DFT results

Formula & Symmetry & Case & Method & Remark & Result & experiment \\
\hline
Ta₂Ga & No. 139 & same cell size and shape as Ta₂Cd & HSE06 hybrid DFT & - & DOS near E_F (about ±0.2 eV) 0.650 states/eV per atom; average band velocity magnitude at E_F 4.473 10⁵ m/s & - \\
Sn3Cd2SeTe4 & R3m & - & DFT (PBEsol) & - & DOS near E_F (about ±0.2 eV) 0.104 states/eV per atom & - \\
Mn5Ru & Amm2 & - & DFT (PBEsol) & - & DOS near E_F (about ±0.2 eV) 1.242 states/eV per atom & - \\
TiV2Cr & Immm & - & DFT (PBEsol) & - & DOS near E_F (about ±0.2 eV) 1.308 states/eV per atom; average band velocity magnitude at E_F 3.027 10⁵ m/s; arithmetic mean of the Voigt and Reuss shear moduli 56.86 GPa; Hill-averaged Young's modulus 154.7 GPa; Poisson's ratio (Hill) 0.360; polycrystalline longitudinal elastic wave velocity v_l 6.418 km/s & - \\
A15 Mo₃Pt & - & - & WC & - & DOS near E_F (about ±0.2 eV) 0.932 states/eV per atom & - \\
neptunium (Np) & No. 129 & +2.4% biaxial strain parallel to (001) & r2SCAN meta-GGA & - & DOS near E_F (about ±0.2 eV) 2.267 states/eV per atom; average band velocity magnitude at E_F 1.988 10⁵ m/s; strain energy per atom 33.85 meV atom⁻¹; average in-plane stress (tensile positive) 11.14 GPa & - \\
W3Ru3AgAl & Pmm2 & - & DFT (PBEsol) & - & DOS near E_F (about ±0.2 eV) 0.933 states/eV per atom & - \\
TaCu5Al4 & P4/mmm & - & r2SCAN meta-GGA & - & DOS near E_F (about ±0.2 eV) 0.212 states/eV per atom & - \\
TiNbN₂ & No. 123 & +1.6% biaxial strain parallel to (001) & vdW-DF-cx & - & DOS near E_F (about ±0.2 eV) 0.491 states/eV per atom; average band velocity magnitude at E_F 7.492 10⁵ m/s; average in-plane stress (tensile positive) 11.00 GPa & - \\
TiRuPd₂Si₅ & No. 156 & - & r2SCAN meta-GGA & - & DOS near E_F (about ±0.2 eV) 0.365 states/eV per atom & - \\
MgRuGa & No. 38 & - & DFT (PBEsol) & - & DOS near E_F (about ±0.2 eV) 0.383 states/eV per atom; arithmetic mean of the Voigt and Reuss shear moduli 68.52 GPa; Hill-averaged Young's modulus 175.5 GPa; Poisson's ratio (Hill) 0.281; polycrystalline longitudinal elastic wave velocity v_l 5.520 km/s; polycrystalline transverse sound velocity 3.047 km/s & - \\
Ba₂AlO₄ & No. 139 & same cell size and shape as Ba₂InO₄ & HSE06 hybrid DFT & - & DOS near E_F (about ±0.2 eV) 0.590 states/eV per atom & - \\
NbSi₂O₆ & No. 162 & +1.5% strain along [0001], no Poisson relaxation & DFT (PBEsol) & - & DOS near E_F (about ±0.2 eV) 0.601 states/eV per atom; strain energy per atom 2.345 meV atom⁻¹; uniaxial stress (tension positive) 5.810 GPa & - \\
Ti₂Se₃ & No. 166 & - & rVV10 & - & DOS near E_F (about ±0.2 eV) 1.098 states/eV per atom & - \\
bromine (Br) & No. 71 & - & rVV10 & - & DOS near E_F (about ±0.2 eV) 0.579 states/eV per atom; average band velocity magnitude at E_F 8.067 10⁵ m/s; arithmetic mean of the Voigt and Reuss shear moduli 13.27 GPa; Hill-averaged Young's modulus 34.11 GPa; Poisson's ratio (Hill) 0.286 & - \\
D019 Fe₃Ga & - & ↑↑↓ spin order & r2SCAN meta-GGA & - & DOS near E_F (about ±0.2 eV) 0.915 states/eV per atom; spin polarization P close to the Fermi level 20.51 %; largest local spin magnetic moment μ_spin 2.493 μ_B & Fe3Ga (Fm-3m): ordered moment 1.7 μB (for Fe) \\
cubic Laves phase HfFe₂ & - & - & WC & - & DOS near E_F (about ±0.2 eV) 0.706 states/eV per atom; spin polarization P close to the Fermi level -0.67 %; largest local spin magnetic moment μ_spin 1.903 μ_B & - \\
Ni₇Pd₂ & No. 189 & - & DFT (PBEsol) & - & DOS near E_F (about ±0.2 eV) 1.871 states/eV per atom; spin polarization P close to the Fermi level -79.81 %; arithmetic mean of the Voigt and Reuss shear moduli 38.46 GPa; Hill-averaged Young's modulus 108.7 GPa; C11 289.0 GPa; C12 222.2 GPa & - \\
CaAgGa₆ & No. 123 & under 5 GPa & DFT-LDA & - & DOS near E_F (about ±0.2 eV) 0.269 states/eV per atom & - \\
ZnPbSn₄N₂ & No. 187 & - & rVV10 & - & DOS near E_F (about ±0.2 eV) 0.343 states/eV per atom & - \\
Au₃Mg₄ & No. 139 & - & DFT (PBEsol) & - & DOS near E_F (about ±0.2 eV) 0.313 states/eV per atom; arithmetic mean of the Voigt and Reuss shear moduli 21.77 GPa; Hill-averaged Young's modulus 59.44 GPa; C11 84.33 GPa; C12 78.47 GPa; C13 54.58 GPa & - \\
Mn3Ge & P63/mmc & - & SOGGA & - & DOS near E_F (about ±0.2 eV) 1.250 states/eV per atom; spin polarization P close to the Fermi level 51.63 %; largest local spin magnetic moment μ_spin 1.469 μ_B & ordered moment 2.2 μB (for Mn, give or take 0.1, at 10 K, by polarised neutron diffraction, on a single crystal) \\
YCu₄Al₂ & No. 139 & - & r2SCAN meta-GGA & - & DOS near E_F (about ±0.2 eV) 0.358 states/eV per atom & - \\
Mg₄LaAl₃ & No. 123 & -1% biaxial strain parallel to (100) & revTPSS & - & DOS near E_F (about ±0.2 eV) 0.382 states/eV per atom & - \\
Y4FeRuCo2 & Pm & +0.75% biaxial strain in the (010) plane & HSE06 hybrid DFT & doubtful: the cell isn't fully relaxed & DOS near E_F (about ±0.2 eV) 0.629 states/eV per atom; spin polarization P close to the Fermi level -13.70 %; largest local spin magnetic moment μ_spin 3.059 μ_B; strain energy per atom -3.356 meV atom⁻¹; average in-plane stress (tensile positive) 0.164 GPa & - \\
CoNiAs & No. 129 & - & DFT (PBEsol) & - & DOS near E_F (about ±0.2 eV) 0.338 states/eV per atom; ΔE relative to P6̄2m -67.58 meV atom⁻¹ & - \\
CaScS₂ & No. 166 & - & HSE12s & - & DOS near E_F (about ±0.2 eV) 0.343 states/eV per atom; average band velocity magnitude at E_F 6.215 10⁵ m/s; arithmetic mean of the Voigt and Reuss shear moduli 58.42 GPa; Hill-averaged Young's modulus 142.3 GPa; C11 156.9 GPa; C12 40.31 GPa & - \\
NiBiNO & P4/nmm & at 6 GPa & DFT-LDA & - & DOS near E_F (about ±0.2 eV) 0.254 states/eV per atom & - \\
Pt₂SiGe₂ & No. 160 & - & OFR2 & - & DOS near E_F (about ±0.2 eV) 0.409 states/eV per atom & - \\
MoIrNi & P21/m & -0.5% biaxial strain in the (001) plane & DFT-LDA & - & DOS near E_F (about ±0.2 eV) 0.754 states/eV per atom & - \\
molybdenum diphosphide (MoP₂) & No. 36 & +1.6% biaxial strain parallel to (001) & AM05 & - & DOS near E_F (about ±0.2 eV) 0.189 states/eV per atom & - \\
Hf₄Zr₂FeAs₂ & No. 38 & - & DFT-LDA & - & DOS near E_F (about ±0.2 eV) 0.912 states/eV per atom & - \\